Within PBE0, rhombohedral scandium(III) fluoride (#167) is found to have a theoretical E_g of 9.43 eV.
Mg4ScNbO8 (magnesium scandium niobium oxide) (#82) was studied in PBE, where its electron effective mass m* equals 0.62 m_e.
Within PBE, Sr3HfTi2O9 (strontium hafnium titanium oxide) (#123) (uniaxially strained by +2.4% along [001]) is found to have a direction-averaged hole mass m_h (harmonic mean) of 1.633 m_e.
Within PBE+D3, Ge2CO2 (I-4m2) (-0.5% biaxial strain in the (001) plane) is found to have a V/N of 12.3 A^3/atom.
Within GFN1-xTB (tight binding), WMoS3Se (P3m1) (+2% biaxial strain in the (0001) plane) is found to have a direction-averaged hole mass m_h (harmonic mean) of 0.647 m_e, an E_strained − E_unstrained of 8.711 meV atom⁻¹ and a mean in-plane stress (negative in compression) of 3.826 GPa.
In experiments on Pt (Fm-3m), a = 3.92 Å (fcc) and the density is 21.5 g/cm³ (native platinum). Within r²SCAN, Pt (Fm-3m) is found to have a lattice parameter a of 3.940 Å, a ρ_calc of 21.18 g/cc, a mean distance to the closest neighbouring atom of 2.786 Å and a minimum Pt–neighbor distance d_min of 2.786 Å.
Within PBE+D3(BJ), GaB3P4 (P-43m) is found to have an arithmetic mean of the Voigt and Reuss shear moduli of 110.4 GPa, a VRH-averaged elastic modulus E of 261.9 GPa, an elastic tensor component C11 of 258.1 GPa, an elastic tensor component C12 of 79.40 GPa and an elastic tensor component C44 of 127.3 GPa.
Within PET-MAD-S 1.6 (machine-learned potential), Cs2SnBrI5 (I4mm) is found to have a V/N of 43.7 A^3/atom.
Ta2V2TiC5 (tantalum vanadium titanium carbide) (#139) was studied in SevenNet-l3i5 (machine-learned potential), where its V/N equals 10.3 A^3/atom.
Within MACE-MPA-0 (machine-learned potential), Ga2AlAs2Sb (P3m1) is found to have a minimum optical phonon frequency ω_min at the Γ point (imaginary modes negative) of 44.97 cm^-1.
Within PBE+rVV10L, KNaMgF4 (potassium sodium magnesium fluoride) (#107) is found to have an electron effective mass m* of 0.57 m_e.
Within WC, Pb3NBi (#221) (remark: doubtful) is found to have a density of states N(E) averaged over approximately E_F ± 0.2 eV of 0.480 states/eV per atom.
Within PET-OMat-S (machine-learned potential), Sr2TiSnO6 (strontium titanium tin oxide) (#123) ([110]–[001] shear strain: +6.75%) is found to have an E_strained − E_unstrained of 16.96 meV atom⁻¹ and a shear stress σ_s of 6.198 GPa.
A freestanding sheet of C (carbon) (biaxial in-plane strain ε = +3.2%) was studied in LCBOP (force field), where its minimum optical phonon frequency ω_min at the Γ point (imaginary modes negative) equals 832.1 cm^-1.
Within TPSS, TaNbV2O10 (tantalum niobium vanadium oxide) (#38) is found to have a direction-averaged hole mass m_h (harmonic mean) of 1.793 m_e.
In the lab, Cu2O (Pn-3m) shows a band gap of 2.1 eV (298 K). Within PBE, Cu2O (Pn-3m) is found to have a theoretical E_g of 0.54 eV.
Cs2MnFeS4 (cesium manganese iron sulfide) (#44) (biaxial ε_∥ = -2%, (001) plane) was studied in PBE (remark: not the ground state), where its V/N equals 28.8 A^3/atom.
Se (elemental selenium) (#152) was studied in PBEsol, where its minimum optical phonon frequency ω_min at the Γ point (imaginary modes negative) equals 127.6 cm^-1.
Within r²SCAN, NaBiTi2O6 (NBT) (#12) (biaxial ε_∥ = -2%, (100) plane) is found to have an electron effective mass m* of 1.57 m_e.
Within r²SCAN+rVV10, TiNbC2 (R-3m) (remark: doubtful: it includes the strain energy of another functional's geometry) is found to have a formation energy from the elements of -0.91 eV atom⁻¹.
VWTaC3 (vanadium tungsten tantalum carbide) (#156) was studied in PET-OMAD-S (machine-learned potential), where its V/N equals 10.0 A^3/atom.
In the lab, unstrained Mg3Sb2 (hexagonal, P-3m1) shows a band gap of 0.82 eV. Within PBEsol, Mg3Sb2 (trimagnesium diantimonide) (#164) (ε = +1.6% along [0001], all other strain components zero) is found to have a theoretical E_g of 0.15 eV.
Within rev-vdW-DF2, PbCdSSe (#160) (biaxial ε_∥ = +1%, (10-10) plane) is found to have a V/N of 25.7 A^3/atom.
Within PBE, Pb2HfTiO6 (P4/mmm) (remark: doubtful) is found to have an electron effective mass m* of 0.79 m_e.